When Pt₃PdGeSi₃ (space group Pm) (ε_biax = -1% in the (100) plane) is calculated with PBE, the lattice parameter a is 5.749 Å, the cell parameter along the b axis is 3.585 Å, the length of lattice vector c is 6.039 Å, the density ρ is 11.32 g cm⁻³, the nearest-neighbor distance averaged over all atoms is 2.461 Å and the shortest center-to-vertex distance in the Ge coordination polyhedron is 2.520 Å.
When Sc₂TaNbO₈ (space group P2) (-2.25% [001] uniaxial strain) is calculated with r²SCAN, the lattice parameter a is 4.872 Å, the cell parameter along the b axis is 5.719 Å, the length of lattice vector c is 4.999 Å, the density ρ is 5.864 g cm⁻³, the nearest-neighbor distance averaged over all atoms is 1.944 Å and the shortest center-to-vertex distance in the O coordination polyhedron is 1.877 Å.
We ran PBE on InGa₄P₃As₂ (space group R3m) (+2% [0001] uniaxial strain) and found that its lattice parameter a is 4.004 Å, its length of lattice vector c is 50.50 Å, its density ρ is 4.523 g cm⁻³, its nearest-neighbor distance averaged over all atoms is 2.455 Å, its shortest center-to-vertex distance in the P coordination polyhedron is 2.415 Å and its longest P–X distance (X = first-shell neighbor) is 2.602 Å.
We ran PBE+D3(BJ) on SnPtSe₄ (space group P-3m1) and found that its lattice parameter a is 3.812 Å, its length of lattice vector c is 10.74 Å, its density ρ is 7.734 g cm⁻³, its nearest-neighbor distance averaged over all atoms is 2.631 Å, its shortest center-to-vertex distance in the Se coordination polyhedron is 2.535 Å and its longest Se–X distance (X = first-shell neighbor) is 2.726 Å.
We ran PBEsol on HfSiC2 (space group P3m1) (P3m1 order with 25% unlike pairs) and found that its lattice parameter a is 3.292 Å, its length of lattice vector c is 11.05 Å, its density ρ is 7.388 g cm⁻³ and its nearest-neighbor distance averaged over all atoms is 1.980 Å.
We ran r²SCAN on NaBaZrBiO6 (space group P4/nmm) (-1.5% uniaxial strain along [110]) and found that its lattice parameter a is 5.851 Å, its length of lattice vector c is 8.392 Å, its density ρ is 6.434 g cm⁻³, its nearest-neighbor distance averaged over all atoms is 2.232 Å, its shortest center-to-vertex distance in the O coordination polyhedron is 2.013 Å and its longest O–X distance (X = first-shell neighbor) is 2.184 Å.
When VW₄Ge₃Si₇ (space group Cm) (ε_biax = -2.4% in the (100) plane) is calculated with PBEsol, the lattice parameter a is 20.03 Å, the cell parameter along the b axis is 4.443 Å, the length of lattice vector c is 4.454 Å, the density ρ is 10.12 g cm⁻³, the nearest-neighbor distance averaged over all atoms is 2.550 Å and the shortest center-to-vertex distance in the W coordination polyhedron is 2.559 Å.
When a sheet of LaYGeI2 is calculated with PBEsol, the lattice parameter a is 4.297 Å, the nearest-neighbor distance averaged over all atoms is 3.044 Å and the thickness between the outermost atoms is 7.238 Å.
We ran PBEsol on ordered Hf₀.₅Ti₀.₅Se₂ (space group Cmmm) and found that its lattice parameter a is 8.802 Å, its cell parameter along the b axis is 8.891 Å, its length of lattice vector c is 3.620 Å, its density ρ is 6.357 g cm⁻³ and its nearest-neighbor distance averaged over all atoms is 2.538 Å.
We ran PBE on ordered Mo₀.₅W₀.₅O₃ (space group P4mm) (-1.2% [110] uniaxial strain) and found that its lattice parameter a is 5.296 Å, its length of lattice vector c is 4.106 Å, its density ρ is 5.419 g cm⁻³, its shortest center-to-vertex distance in the O coordination polyhedron is 1.711 Å and its average lateral strain is 0.440 %.
We ran r²SCAN on ZrTi3Si8 (space group Amm2) and found that its lattice parameter a is 7.176 Å, its cell parameter along the b axis is 3.574 Å, its length of lattice vector c is 13.89 Å, its density ρ is 4.282 g cm⁻³, its nearest-neighbor distance averaged over all atoms is 2.503 Å and its shortest center-to-vertex distance in the Si coordination polyhedron is 2.359 Å.
When chalcopyrite CuTlSe₂ is calculated with PBEsol, the lattice parameter a is 5.846 Å, the length of lattice vector c is 11.79 Å, the density ρ is 7.024 g cm⁻³, the nearest-neighbor distance averaged over all atoms is 2.467 Å, the shortest center-to-vertex distance in the Tl coordination polyhedron is 2.711 Å and the longest Tl–X distance (X = first-shell neighbor) is 2.711 Å. When it is measured, a = 5.844, c = 11.65 Å (chalcopyrite, L.T., 298 K) and the density is 7.11 g/cm³ (chalcopyrite, L.T.).
We ran PBE on HfZr₂NbO₈ (space group Pmm2) and found that its lattice parameter a is 3.601 Å, its cell parameter along the b axis is 3.601 Å, its length of lattice vector c is 10.44 Å, its density ρ is 7.139 g cm⁻³, its nearest-neighbor distance averaged over all atoms is 2.066 Å and its shortest center-to-vertex distance in the Hf coordination polyhedron is 2.067 Å.
We ran r²SCAN on HfZrTi₂Si₈ (space group Amm2) and found that its lattice parameter a is 7.218 Å, its cell parameter along the b axis is 3.598 Å, its length of lattice vector c is 14.17 Å, its density ρ is 5.326 g cm⁻³ and its nearest-neighbor distance averaged over all atoms is 2.525 Å.
When ZrVTe₈ (space group P422) (+1% [110] uniaxial strain) is calculated with PBEsol, the lattice parameter a is 6.460 Å, the length of lattice vector c is 6.869 Å, the density ρ is 6.737 g cm⁻³, the nearest-neighbor distance averaged over all atoms is 2.828 Å, the shortest center-to-vertex distance in the Te coordination polyhedron is 2.816 Å and the longest Te–X distance (X = first-shell neighbor) is 2.937 Å.
We ran PBEsol on Al₄PAsSb₂ (space group Cm) (ε_biax = -1% in the (100) plane) and found that its lattice parameter a is 13.88 Å, its cell parameter along the b axis is 4.107 Å, its length of lattice vector c is 7.109 Å, its density ρ is 3.804 g cm⁻³, its nearest-neighbor distance averaged over all atoms is 2.465 Å and its shortest center-to-vertex distance in the As coordination polyhedron is 2.459 Å.
We ran PBEsol on RbB₃C₅ (space group Amm2) and found that its lattice parameter a is 5.713 Å, its cell parameter along the b axis is 4.910 Å, its length of lattice vector c is 9.535 Å, its density ρ is 2.209 g cm⁻³ and its nearest-neighbor distance averaged over all atoms is 1.644 Å.
We ran PBE on WSiC₂ (space group Pm) (+1% [010] uniaxial strain) and found that its lattice parameter a is 5.678 Å, its cell parameter along the b axis is 3.178 Å, its length of lattice vector c is 13.14 Å, its density ρ is 8.267 g cm⁻³, its nearest-neighbor distance averaged over all atoms is 1.918 Å and its shortest center-to-vertex distance in the Si coordination polyhedron is 1.843 Å.
When K₂NiO₂ (space group I4/mmm) is calculated with PBEsol, the lattice parameter a is 3.918 Å, the length of lattice vector c is 12.63 Å, the density ρ is 2.892 g cm⁻³, the nearest-neighbor distance averaged over all atoms is 2.093 Å, the shortest center-to-vertex distance in the O coordination polyhedron is 1.684 Å and the longest O–X distance (X = first-shell neighbor) is 1.684 Å. When K2NiO2 (I4/mmm) is measured, a = 3.953, c = 12.853 Å.
When MgMnOSe (space group Pm) (ε_biax = +1% in the (010) plane) is calculated with PBE, the lattice parameter a is 6.333 Å, the cell parameter along the b axis is 3.298 Å, the length of lattice vector c is 6.534 Å, the density ρ is 4.638 g cm⁻³, the nearest-neighbor distance averaged over all atoms is 2.275 Å and the shortest center-to-vertex distance in the Mg coordination polyhedron is 2.156 Å.
We ran PBEsol on In2Al3As4Sb (space group R3m) (+1.6% uniaxial strain along [11-20]) and found that its lattice parameter a is 4.201 Å, its length of lattice vector c is 51.23 Å, its density ρ is 4.609 g cm⁻³, its nearest-neighbor distance averaged over all atoms is 2.509 Å, its shortest center-to-vertex distance in the Al coordination polyhedron is 2.450 Å and its longest Al–X distance (X = first-shell neighbor) is 2.625 Å.
When Rb₂PbSnIBr₅ (space group Pmmm) is calculated with PBEsol, the lattice parameter a is 5.794 Å, the cell parameter along the b axis is 6.054 Å, the length of lattice vector c is 11.58 Å, the density ρ is 4.182 g cm⁻³ and the nearest-neighbor distance averaged over all atoms is 3.125 Å.
When As₄SeO (space group Pc) (under an applied pressure of 2 GPa) is calculated with rev-vdW-DF2, the lattice parameter a is 6.143 Å, the cell parameter along the b axis is 10.60 Å, the length of lattice vector c is 3.750 Å, the density ρ is 5.635 g cm⁻³, the nearest-neighbor distance averaged over all atoms is 2.280 Å and the shortest center-to-vertex distance in the O coordination polyhedron is 1.731 Å.
When Sb₂Te₃ (space group R-3m) is calculated with PBE+D3(BJ), the lattice parameter a is 4.275 Å, the length of lattice vector c is 29.85 Å, the density ρ is 6.604 g cm⁻³ and the nearest-neighbor distance averaged over all atoms is 3.034 Å. When Sb2Te3 (R-3m) is measured, a = 4.25 Å and the density is 6.5 g/cm³ (rhombohedral).